Computed values

Cu2Sn3Cl8 in C2/m, #12 by r²SCAN+rVV10 → formation energy from the elements -0.96 eV per atom
TlPt3O4 in Fm-3m, #225 by r²SCAN → formation energy from the elements -0.68 eV per atom
MoRu3Si2 in P4/mmm by r²SCAN → formation energy from the elements -0.48 eV per atom
MnNbRhSe4 in Cm, #8 by r²SCAN → formation energy from the elements -0.77 eV per atom
KMgInAs2 in C2/m, #12 by r²SCAN+rVV10 → formation energy from the elements -0.62 eV per atom
La6Mg2CoIr in I4/m by r²SCAN → formation energy from the elements -0.20 eV per atom
Cu11Al9 in C2/m, #12 by r²SCAN → formation energy from the elements -0.23 eV per atom
Ni2Pd5Au5 in C2/m by r²SCAN → formation energy from the elements -0.04 eV per atom
SrMgF4 in P21 by r²SCAN → formation energy from the elements -4.02 eV per atom
NdB6 in Pm-3m by r²SCAN → formation energy from the elements -0.54 eV per atom [experimental value: formation enthalpy = -327 kJ/mol (at 298 K)]
LaCe3N4 in Cmmm by r²SCAN → formation energy from the elements -1.66 eV per atom
La2Pd3PtSb4 in P-4m2, #115 by r²SCAN → formation energy from the elements -0.95 eV per atom
SrAgAuSn2 in I-4m2 by r²SCAN → formation energy from the elements -0.47 eV per atom
RbThTe2Br in P21/m, #11 by r²SCAN+rVV10 → formation energy from the elements -1.60 eV per atom
Hf2Al6Si in C2/m, #12 by r²SCAN → formation energy from the elements -0.29 eV per atom
CoSn2F11 in Ibam, #72 by r²SCAN+U → formation energy from the elements -2.38 eV per atom